MACE-MPA-0 (machine-learned potential) gives CrNbTe4 (chromium niobium telluride) in Cmmm a volume of 27.9 Å^3/atom. MACE-MPA-0 (machine-learned potential) gives NbMnP (niobium manganese phosphide) in Pnma a volume of 13.2 Å^3/atom. AM05 predicts that the Ag-Cu-Sn compound AgCu5Sn6 in P-3m1 has a volume of 18.9 Å^3/atom. r2SCAN predicts that TaNbW2As8 in Cm (-1% biaxial strain in the (100) plane) has a volume of 17.3 Å^3/atom. r2SCAN+D3(BJ) gives SbI3 in P63 a volume of 43.5 Å^3/atom. In the lab, SbI3 (R-3) shows a volume of 42.20 Å³/atom (diffraction). PET-OMat-S (machine-learned potential) predicts that AlGa3As2Sb2 in P1 (P1 order with 46% unlike pairs) has a volume of 26.9 Å^3/atom. PBE predicts that SnP3 (tin phosphide) in R-3m (P = 4 GPa) has a volume of 19.8 Å^3/atom. In experiments on SnP3 (R-3m) at ambient pressure, the volume is 20.65 Å³/atom (diffraction). PBEsol gives SnSeO4 in Pnma a volume of 15.5 Å^3/atom.